First-principles data

Crystal	Space group	Case	measured	Functional	Remark	Result
C4N4Te	P212121	-	-	DFT (r2SCAN)	-	net magnetic moment 0.00 μB per atom
TaBr4Cl	P-1	-	-	HSE06 with spin-orbit coupling	-	inversion energy by HSE06 (negative if inverted) 3.12 eV; band gap by HSE06 with spin-orbit coupling 2.97 eV; topological band gap by HSE06 0.00 eV
(201)-oriented Mn$_{6}$RuRh surface	P4/mmm	-	-	DFT (r2SCAN)	-	work function 4.54 eV
MnFe$_{2}$B$_{4}$	Immm	-	-	DFT (r2SCAN)	-	formation energy -0.27 eV per atom
CsCuSe2	P21/c	(010) surface	-	DFT (r2SCAN)	-	surface energy 0.21 J/m²
Bi$_{3}$VO$_{7}$	P$\bar{1}$	-	-	DD-RSH-CAM with spin-orbit coupling	-	calculated band gap 4.14 eV
chalcopyrite BeSiAs$_{2}$	-	-	-	hybrid DFT (HSE06)	-	volume 18.9 Å³ per atom
CaCo2O4	Pnma	-	-	fully quasi-harmonic phonons in HSE06 (with r2SCAN's k-mesh correction)	-	mean linear thermal expansion at 300 K in the full quasi-harmonic approximation by HSE06 7.2 10⁻⁶/K
(100)-oriented Ba$_{2}$Sn$_{3}$O$_{8}$ surface	C2/m	-	-	DFT (r2SCAN)	-	ionization potential 3.29 eV
Ti$_{3}$Tl	I4/mmm	-	-	r2SCAN, from the Fermi surface	-	mean plasma frequency 2.33 eV
Ba$_{3}$CrO$_{6}$	Cmc2$_{1}$	-	-	r2SCAN+U	-	bulk modulus 37 GPa
pyrite-type CdSe2	Pa-3	-	-	phonons at Γ and the response to a field (r2SCAN+rVV10)	-	static permittivity, as AMSET was given it 15.5; polar phonon's effective energy 18 meV
karrooite (MgTi2O5)	Cmcm	-	band gap 3.6 eV (298 K)	DFT (r2SCAN)	-	calculated band gap 3.26 eV
Li$_{3}$Ho$_{5}$S$_{8}$	R$\bar{3}$m	-	-	DFT (r2SCAN)	4f moments left out	net magnetic moment 0.00 μB per atom
HoTaO4	C2/c	-	-	DFT (r2SCAN)	-	volume 12.1 Å³ per atom
Sr2Si3	Cmcm	-	-	DFT (r2SCAN)	-	formation energy -0.45 eV per atom
InN (indium(III) nitride)	F$\bar{4}$3m	-	-	DFT (r2SCAN)	-	shear modulus 54.8 GPa; Young's modulus 145 GPa
orthorhombic triiron boride	Pnma	-	Fe3B (tetragonal, I-4): saturation magnetisation 1.61 T (298 K)	DFT (r2SCAN)	-	largest atomic moment 2.68 μB; magnetisation 2.11 T; lead of parallel spins over the best other order 219 meV per magnetic atom
LiAlSe₂	Pna2₁, orthorhombic	-	-	an optimally tuned hybrid (PBE-based, with a spin-orbit correction)	-	calculated excess of the least direct gap over the band gap, by the optimally tuned hybrid 0.00 eV
Y$_{3}$Rh$_{4}$Hg	R$\bar{3}$m	-	-	DFT (r2SCAN)	-	volume 18.9 Å³ per atom
LaPtGeSi	Cmcm	-	-	DFT (r2SCAN)	-	density 8.87 g/cm³; energy above competing phases -52 meV/atom; cohesive energy 5.64 eV/atom; states at Fermi level 0.32 per eV per atom
cubic STO	Pm$\bar{3}$m	-	shear modulus 115 GPa, Young's modulus 285 GPa	r2SCAN+rVV10	-	shear modulus 125 GPa; Young's modulus 309 GPa
Ag$_{2}$Ga$_{2}$Se$_{3}$S	C2	-	-	r2SCAN's bands fitted to HSE06's (with spin-orbit coupling)	-	band gap of the bands used, in HSE06 with spin-orbit coupling 1.61 eV
VFe$_{3}$Si$_{2}$	P$\bar{3}$m1	-	-	r2SCAN+DMFT at 600 K with a fixed double counting	with mostly assumed scattering	paramagnet's electronic thermal conductivity at 600 K by DMFT 5.7 W/(m K)